DFT results

When TiSi3O8 (P2/m) is calculated with r2SCAN meta-GGA, the theoretical bandgap energy is 1.59 eV.
We ran r2SCAN meta-GGA on Rh3IrAl4 (P4/mmm) (+2% (110) biaxial strain, out-of-plane dimension fixed) and found that its average nearest-neighbor distance ⟨d_NN⟩ is 2.596 angstrom, its shortest Al–neighbor distance in the first coordination shell is 2.593 angstrom and its d_max from Al to its first coordination shell is 2.644 angstrom.
We ran TM on manganese mononitride (MnN) (I4/mmm) (biaxial ε_∥ = +2%, (001) plane) and found that its DOS near E_F (about ±0.4 eV) is 0.376 states/eV per atom, its maximum local spin moment is 3.314 Bohr magnetons, its energy relative to the unstrained structure is 7.870 meV atom⁻¹ and its avg. in-plane stress (+ = tension) is 7.247 GPa. When unstrained MnN (theta-MnN, tetragonally distorted NaCl type, I4/mmm) is measured, the ordered moment is 3.3 μB (for Mn, 300 K, neutron powder diffraction).
We ran HSE06@PBE on InGaPAs (Pmn21) and found that its theoretical bandgap energy is 1.19 eV.
We ran PET-OMat-S (machine-learned potential) on K2TeCl4I2 (I4/mmm) (remark: without LO-TO splitting) and found that its highest optical phonon frequency at Γ is 260 cm⁻¹.
We ran HSE06 hybrid DFT on CrGaB2O6 (R-3) (under uniaxial strain of +0.75% in the [0001] direction) and found that its theoretical bandgap energy is 5.11 eV.
When InB3NP3 (Pm) (same cell size and shape as GaB3NP3) is calculated with DFT-LDA, the DOS near E_F (about ±0.2 eV) is 0.163 states/eV per atom.
When MnPt3Ni4 (P4/mmm) (biaxial ε_∥ = +1%, (001) plane) is calculated with DFT (PBEsol) (remark: not the ground state), the cell length a is 2.712 angstrom, the lattice parameter c is 13.68 angstrom, the crystal density is 14.44 g/cm^3, the average nearest-neighbor distance ⟨d_NN⟩ is 2.547 angstrom, the shortest Pt–neighbor distance in the first coordination shell is 2.594 angstrom and the d_max from Pt to its first coordination shell is 2.712 angstrom.
When Sr2SiO4 (I4/mmm) is calculated with WC, the enthalpy of formation is -2.91 eV atom⁻¹. Measurements on Sr2SiO4 (phase not stated) find a formation enthalpy of -2304.5 kJ/mol (298 K).
When ordered Hf0.5Zr0.5 (P-6m2) (biaxial ε_∥ = +1%, (0001) plane) is calculated with r2SCAN meta-GGA, the softest optical mode frequency at q = 0 (negative if unstable) is 95.14 cm⁻¹.
We ran AM05 on V3Ag (Pm-3m) and found that its cell volume per atom is 13.9 A^3/atom.
When Lu6P2SbAs3 (Cm) is calculated with HSE06 hybrid DFT, the DOS near E_F (about ±0.4 eV) is 0.094 states/eV per atom.